Simulation summary

Within HSE06, BaTl2MoWO8 (R3m) is found to have a calculated VBM–CBM gap of 5.08 eV.
HfTiSnSe6 (Cm) was studied in HSE06+D3, where its calculated VBM–CBM gap equals 0.81 eV.
Within HSE06, CaAu₃Zn₃ (P6₃/m) is found to have a calculated VBM–CBM gap of 0.00 eV.
Within PBEsol, Mn₂Fe₂Co (R-3m) is found to have a calculated VBM–CBM gap of 0.00 eV.
Within HISS, NaAlSe₂ (100) (I4/mcm) (7.5 Å film) is found to have a calculated VBM–CBM gap of 3.96 eV.
Within HSE06, CaMgLa₂ (P4mm) is found to have a calculated VBM–CBM gap of 0.00 eV.
Ag₆ZnSn₂ (110) (Immm) (8.5 Å film) was studied in HSE06, where its calculated VBM–CBM gap equals 0.00 eV.
Measurements on ScNbO4 (P2/c) find an optical gap of 4.8 eV (from a fit with excitons, not a Tauc plot, at room temperature, by diffuse reflectance, on a powder). ScNbO₄ (C2/c) was studied in HSEsol, where its calculated VBM–CBM gap equals 4.92 eV.
Within r2SCAN, Sr₂IrIn₂ (C2/m) is found to have a calculated VBM–CBM gap of 0.00 eV.
La₄InGa₃ (R-3m) was studied in HSE06, where its calculated VBM–CBM gap equals 0.00 eV.
Within HSE06, LuWO₄ (P2/c) is found to have a calculated VBM–CBM gap of 0.00 eV.
Within r2SCAN, FeCo₄Pd₄Pt (Pmm2) is found to have a calculated VBM–CBM gap of 0.00 eV.
Within optB86b-vdW, InGeTe₃ (100) (P2₁/m) (11.1 Å film) is found to have a calculated VBM–CBM gap of 0.00 eV.
Within r2SCAN, Rh₂NiGe (110) (Fm-3m) (6.2 Å film) is found to have a calculated VBM–CBM gap of 0.00 eV.
The (110) surface of ScIrCoIn (F-43m) (8.9 Å film) was studied in PBEsol+DMFT, where its calculated VBM–CBM gap equals 0.00 eV.
Zr6IrCu5 (Cmmm) was studied in HSE06, where its calculated VBM–CBM gap equals 0.00 eV.